Computed values

formula & space group & system & functional & remark & result & experiment \\
\hline
hexagonal MoSeTe & P-6m2 & substitutional vanadium on the Mo site (next to 6 Se), 12.5% V-doped & rev-vdW-DF2 & - & cell length a 3.423 Å; length of lattice vector c 13.39 Å; ⟨d_NN⟩ (dopant site, 6-fold coordination) 2.516 Å; ΔV/V (per-atom volumes) -0.802 % & - \\
tetragonal potassium indium telluride (KInTe2) & I4/mcm & (101) slab, 5.7 Å thick & HSE06@PBE & - & theoretical lowest direct bandgap 2.632 eV & - \\
monoclinic WSSe & Pm & - & r2SCAN+D3(BJ) & - & cell length a 5.592 Å; unit-cell edge length b 3.231 Å; length of lattice vector c 12.80 Å & - \\
Zr2GeSi3N8 & R3m & - & PBEsol & doubtful & static dielectric constant ε_0 27.9 & - \\
tetragonal ordered Li2Se0.5S0.5 & P4/mmm & - & MACE-MPA-0 (machine-learned potential) & - & excess enthalpy over a mechanical mixture of Fm-3m Li2Se and Fm-3m Li2S 9.193 meV atom⁻¹ & - \\
tetragonal Ti-Ta-Al compound TiTaAl6 & P4/mmm & at a (001) biaxial strain of +1% & PBEsol & - & near-Fermi-level density of states (DOS, window half-width ≈ 0.4 eV) 0.325 states/eV per atom & - \\
cubic Se & Pm-3m & - & PBE+D3 & - & volume per atom 22.3 Å3/atom & Se (P21/c): volume = 30.13 Å³/atom (diffraction) \\
orthorhombic palladium boride (Pd3B) & Pnma & - & PET-MAD-S 1.6 (machine-learned potential) & - & E_form -0.27 eV per atom & - \\
trigonal indium gallium aluminum nitride (In3GaAl2N6) & P3m1 & neutral Al_In center (site 3 of 3), 36-atom supercell, referenced to the pure elements & PBE+D3 & doubtful: it includes the strain energy of another functional's geometry & defect formation enthalpy ΔH_f -3.71 eV & - \\
Li2GaAlO4 & C2/m & (010) surface, 7.2 Å film & LDA & - & theoretical lowest direct bandgap 2.534 eV & - \\
CdO & Fm-3m & (001) surface, 14.1 Å film & PBEsol & - & specific surface energy 0.69 J/m2 & CdO (Fm-3m): mean surface energy = 0.5 J/m² (rough surface enthalpy from heat of dissolution of powder, heat of solution calorimetry) \\
zinc-blende Si0.5Ge0.5 & - & neutral Ge_i center, 54 atoms/cell & PBE & - & theoretical widest gap in the density of states around E_F 0.338 eV; theoretical energy gap between occupied and unoccupied states 0.000 eV & Si0.5Ge0.5 (alloy, amorphous): optical gap = 1.45 eV (film, hydrogenated a-Si,Ge:H, about 50 at.% Ge, glow discharge, Tauc plot) \\